Simulation summary

Task: estimate the LDA result for the (110) face of beryllium iron cobalt silicide BeFeCoSi (F-43m, No. 216) (5.6 Å film) (remark: doubtful: it includes the strain energy of another functional's geometry).
Answer: surface energy 3.07 J/m^2

Q: What does PBEsol give for the (001) face of aluminum nitride AlN (Fm-3m, No. 225) (22.2 Å film)?
A: The surface energy is 1.55 J/m^2.

Task: estimate the r2SCAN result for a neutral N vacancy (next to 3 Ge and 1 Si) in ordered Ge₁.₅Si₁.₅N₄ (R-3m, No. 166) (28-atom cell).
Answer: average outward displacement of the defect's nearest neighbors 0.002 Å and maximum change in position of a host atom 0.030 Å

Task: estimate the r2SCAN result for a Pt atom occupying a Cu lattice site (site 3 of 4) in Ag-Cu-Al compound Ag₃Cu₄Al₃ (P3m1, No. 156) (25% Pt).
Answer: unit cell dimension a 2.815 Å, cell length c 21.44 Å, average distance from the impurity site to the 12 nearest atoms 2.793 Å and atomic volume change ΔΩ/Ω0 2.130 %

Q: What does PBE give for InAl4P3As2 (Cm) (remark: without LO-TO splitting)?
A: The ω_max(Γ) is 418 cm⁻¹.

Task: estimate the r2SCAN+D3(BJ) result for a neutral B-on-C antisite (next to 1 C and 8 Nb) in Nb6BC3 (C2) (30-atom cell).
Answer: DOS near EF (about ±0.4 eV) 0.364 states/eV per atom

Q: What does r2SCAN give for α-Al₂O₃?
A: The computed Eg is 6.76 eV.
As measured, it has a band gap of 8.8 eV (α (sapphire)).

Q: What does PBE+D3 give for ZnCdSn2O6 (Cm) (remark: doubtful)?
A: The directionally averaged hole effective mass (harmonic mean) is 2.028 m₀.

Q: What does PBEsol give for the ordered Sn₀.₅Si₀.₅O₂ (100) surface (P-42₁m, No. 113) (11.3 Å film)?
A: The electron affinity χ is 5.61 eV.

Task: estimate the PBEsol result for the Lu (11-20) surface (P6₃/mmc, No. 194) (5.3 Å film).
Answer: computed Eg 0.00 eV
As measured, bulk Lu (P63/mmc) has a band gap of 0 eV (a metal, no gap).

Q: What does PBE+D3(BJ) give for GeCrTe3 (R-3)?
A: The volume per atom is 26.5 Å³/atom.
Experimentally, it has a volume of 27.36 Å³/atom (270 K, diffraction).

Q: What does PBE give for an Al atom occupying a Si lattice site (6-fold site) in ordered Sn₀.₂₅Si₀.₇₅O₂ (Immm, No. 71) (1 in 12)?
A: The unit cell dimension a is 5.700 Å, the b lattice parameter is 6.146 Å, the cell length c is 6.355 Å, the average distance from the impurity site to the 6 nearest atoms is 1.918 Å and the atomic volume change ΔΩ/Ω0 is 1.197 %.

Q: What does SevenNet-0 (machine-learned potential) give for HfZr2N3 (P-3m1)?
A: The heat of formation is -1.74 eV per atom.

Q: What does PBEsol give for antifluorite Li₂Se?
A: The unit cell dimension a is 5.978 Å, the mass density is 2.888 g cm⁻³, the average nearest-neighbor distance is 2.588 Å and the smallest interatomic separation is 2.588 Å.
As measured, it has a = 6.02 Å (anti-fluorite, 298 K) and a density of 2.83 g/cm³ (fluorite, X-ray).

Task: estimate the PBEsol result for a Bi atom occupying a Sn lattice site in ordered Si₀.₅Ge₀.₂₅Sn₀.₂₅ (P-4m2, No. 115) (under +2% of biaxial strain in the (001) plane, 1 in 8).
Answer: unit cell dimension a 4.156 Å, cell length c 5.721 Å, average distance from the impurity site to the 4 nearest atoms 2.687 Å and atomic volume change ΔΩ/Ω0 0.374 %

Task: estimate the PBEsol result for a neutral Si vacancy (next to 1 Ge and 3 Si) in ordered Si₀.₈₇₅Ge₀.₁₂₅ (P-43m, No. 215) (32-atom cell, Ge-rich).
Answer: E_form 3.46 eV

Task: estimate the PBEsol result for an Al atom occupying a Zn lattice site (site 4 of 4) in BeZn₄SeTe₄ (Cm, No. 8) (1 in 12).
Answer: unit cell dimension a 7.280 Å, b lattice parameter 4.179 Å, cell length c 17.22 Å, average distance from the impurity site to the 4 nearest atoms 2.649 Å and atomic volume change ΔΩ/Ω0 1.168 %

Task: estimate the PBEsol result for a neutral N vacancy (next to 1 In, 3 Sc and 2 Y) in yttrium scandium indium nitride YSc₂InN₄ (I-4m2, No. 119) (32-atom cell, from the pure elements) (remark: doubtful: it includes the strain energy of another functional's geometry).
Answer: E_form 2.98 eV

Task: estimate the PBE result for a Cd atom occupying an In lattice site in hafnium indium aluminum carbide Hf₄InAlC₂ (P-6m2, No. 187) (1 in 4).
Answer: unit cell dimension a 3.294 Å, cell length c 14.69 Å, average distance from the impurity site to the 12 nearest atoms 3.229 Å and atomic volume change ΔΩ/Ω0 0.068 %

Q: What does PBEsol give for the (11-20) surface of NbSiC2 (P3m1) (6.4 Å film) (remark: doubtful: it includes the strain energy of another functional's geometry)?
A: The surface energy is 2.06 J/m^2.

Task: estimate the PBE result for the B₂NP (11-20) surface (P3m1, No. 156) (5.8 Å film).
Answer: ionization energy 5.28 eV

Q: What does RPBE give for Sr2HfTiO6 (P4/mmm)?
A: The volume per atom is 13.5 Å³/atom.

Task: estimate the HSE06@PBE result for the (0001) face of yttrium oxide Y₂O₃ (R-3c, No. 167) (7.5 Å film).
Answer: computed Eg 4.28 eV
When bulk Y2O3 (Ia-3) is measured, the band gap is 5.6 eV (approximate value).

Q: What does PBE give for the lithium bismuth sulfide LiBiS₂ (R-3m, No. 166)?
A: The highest phonon frequency at q = 0 for the cell used in the calculation is 256.5 cm⁻¹.

Q: What does MACE-MPA-0 (machine-learned potential) give for the Ag-Au-Zn compound Ag₇AuZn₈ (Pm-3m, No. 221) (remark: doubtful: the cell and its end members may not have kept one structure)?
A: The ΔE_mix vs. Pm-3m AgZn and Pm-3m AuZn is -2.617 meV/atom.

Task: estimate the r2SCAN result for the hafnium zirconium tantalum nitride HfZrTaN₃ (I4mm, No. 107).
Answer: DOS near EF (about ±0.4 eV) 0.312 states/eV per atom

Task: estimate the PET-OMat-S (machine-learned potential) result for the Mn-Co compound MnCo₃ (Pm-3m, No. 221).
Answer: volume per atom 10.3 Å³/atom

Task: estimate the LDA result for CuGaI4 (C2/m) (remark: without LO-TO splitting).
Answer: ω_max(Γ) 179 cm⁻¹

Task: estimate the optB88-vdW result for ZrTa5C6 (P-3m1).
Answer: DOS near EF (about ±0.4 eV) 0.304 states/eV per atom

Task: estimate the PBE result for the (100) surface of GaAlWO6 (P-421m) (9.2 Å film).
Answer: electron affinity χ 6.13 eV

Task: estimate the PBEsol result for a (110) film of manganese cobalt silicide MnCo₂Si (about 8 Å thick, with Fe for the outermost Co).
Answer: average nearest-neighbor distance 2.349 Å, height difference Δz between the highest and lowest atoms 6.072 Å and nearest-neighbour distance from a substitution site to the rest of the slab 2.279 Å

Q: What does LDA give for Ni₃Cl₅Br (Cm, No. 8)?
A: The volume per atom is 18.8 Å³/atom.